Calculated properties

GdB6 [Pm-3m] | optB86b-vdW | spin moment at the Gd site 6.77 μB; vs expt.: ordered moment = 6.9 μB (for Gd, neutron diffraction)
Gd3Ga5O12 garnet | PBE+D3 | spin moment at the Gd site 6.83 μB
cubic gadolinium oxide | r2SCAN0 | spin moment at the Gd site 6.90 μB
GdIr2 [Fd-3m] | r2SCAN0 | spin moment at the Gd site 7.18 μB
B1 gadolinium nitride | PBE+D3 | spin moment at the Gd site 6.86 μB; vs expt.: GdN (Fm-3m): ordered moment = 7 μB (film, 79.4 nm, for Gd, SQUID saturation magnetisation)
GdRh2Si2 [I4/mmm] | BEEF-vdW | spin moment at the Gd site 7.01 μB
CsGdZnTe3 [Cmcm] | PBE+D3 | spin moment at the Gd site 6.90 μB
hexagonal Laves phase GdRu2 | optB88-vdW | spin moment at the Gd site 6.97 μB | spin moment at the Ru site 0.14 μB
half-Heusler GdPdBi | r2SCAN+rVV10 | spin moment at the Gd site 7.07 μB
Gd5Si3 [P63/mcm] | rev-vdW-DF2 | spin moment at the Gd site 7.11 μB
gadolinium orthoferrite (GdFeO3) | PBE+D3 | spin moment at the Gd site 6.78 μB | spin moment at the Fe site 3.51 μB
α-gadolinium | r2SCAN+rVV10 | spin moment at the Gd site 7.58 μB; vs expt.: ordered moment = 6.44 μB (single crystal, for Gd, local 4f moment by spin density integration, below saturation at unstated measurement temperature, excludes conduction electron polarization, polarized neutron diffraction)
GdPt [Pnma] | r2SCAN+rVV10 | spin moment at the Gd site 7.08 μB
GdSi (gadolinium monosilicide) [Pnma] | DFT (r2SCAN) | spin moment at the Gd site 7.21 μB
GdNi [Cmcm] | revPBE | spin moment at the Gd site 6.99 μB | spin moment at the Ni site 0.04 μB; vs expt.: ordered moment = 0.11 μB (orthorhombic CrB type, for Ni, 25 K, Ni L2)
alpha-gadolinium dicarbide | revPBE+D3 | spin moment at the Gd site 6.81 μB